Compound	Space group	Case	Functional	Remark	Result	experiment
chalcopyrite lithium gallium telluride	-	-	r2SCAN, corrected for spin-orbit coupling	-	calculated smallest direct band-gap energy Eg,dir 1.95 eV	band gap 2.31 eV (chalcopyrite)
Tl3CuNb2Se12	P21/c	-	HSE06+D3	D3 may have made this false	ΔEf -0.49 eV atom⁻¹	-
orthorhombic Sr2Bi2O5	Pnma	-	SCAN	-	unit cell dimension a 14.283 Å; b 6.170 Å; lattice parameter c 7.630 Å	a = 14.293, b = 6.172, c = 7.651 Å (XRD, on the paper's own axes)
CeRh3	Pm-3m	-	revTPSS	-	average volume per atom 16.1 Å^3/atom	volume 16.28 Å³/atom (diffraction)
rock-salt hafnium mononitride	-	-	LAK	-	ΔEf -1.72 eV atom⁻¹	formation enthalpy -369.3 kJ/mol (298 K)
orthorhombic La3CuO2S3	Pnma	geometry optimized with r2SCAN	HSE06 hybrid DFT	-	calculated smallest direct band-gap energy Eg,dir 1.83 eV	-
triclinic niobium pentabromide	P-1	-	PBE+D3	-	average volume per atom 30.9 Å^3/atom	volume 30.28 Å³/atom (215 K, diffraction)
T′-neodymium cuprate	I4/mmm	-	HSE06+D3	without LO-TO splitting	top zone-centre optical mode 536 cm⁻¹	highest zone-centre phonon 510 cm⁻¹ (single crystal, 300 K, infrared reflectance)
monoclinic TlAsSe2	P21/c	-	vdW-DF3-opt2	-	unit cell dimension a 6.247 Å; b 23.692 Å; lattice parameter c 12.437 Å; β angle 108.26 deg	-
LiCrGe2O6	P21/c	-	vdW-DF-cx	-	ΔEf -1.90 eV atom⁻¹	-
ferrous orthosilicate olivine	-	-	rev-vdW-DF2	-	average volume per atom 10.7 Å^3/atom	volume 11.01 Å³/atom (diffraction)
triclinic BaPd(IO3)4	P1	-	revPBE	it relaxed far from the starting structure	average volume per atom 20.2 Å^3/atom	volume 16.60 Å³/atom (293 K, diffraction)
tellurantimony (antimony(III) telluride)	-	-	PBE0	-	unit cell dimension a 4.268 Å; lattice parameter c 32.464 Å	a = 4.25 Å (hexagonal cell)
rutile manganese difluoride	P42/mnm	-	r2SCAN+rVV10	-	rigidity modulus μ of the isotropic aggregate 26.3 GPa; polycrystalline Young's modulus E 72.4 GPa; Poisson's ratio of a randomly oriented polycrystal 0.377; elastic tensor component C11 105 GPa; elastic tensor component C12 92.7 GPa; elastic tensor component C13 82.2 GPa	shear modulus 30.8 GPa (rutile, 298 K, Hill average from single-crystal elastic constants, ultrasonic pulse), Poisson's ratio 0.343 (rutile, 298 K, Hill average from single-crystal elastic constants, resonance), C11 100.2 GPa (rutile, single crystal, resonance frequency), C12 78 GPa (rutile, single crystal, resonance frequency), C13 70.9 GPa (rutile, single crystal, ultrasonic light diffraction)
spinel cadmium ferrite	-	-	HSEsol	-	calculated smallest direct band-gap energy Eg,dir 3.36 eV	CdFe2O4 (alloy, Fd-3m): smallest direct gap 2.1 eV (film, 130 nm, optical absorption)
HfB2O5	P21/c	-	HSEsol	-	rigidity modulus μ of the isotropic aggregate 154 GPa; polycrystalline Young's modulus E 383 GPa; Poisson's ratio of a randomly oriented polycrystal 0.245; elastic tensor component C11 435 GPa; elastic tensor component C12 155 GPa; elastic tensor component C13 117 GPa	-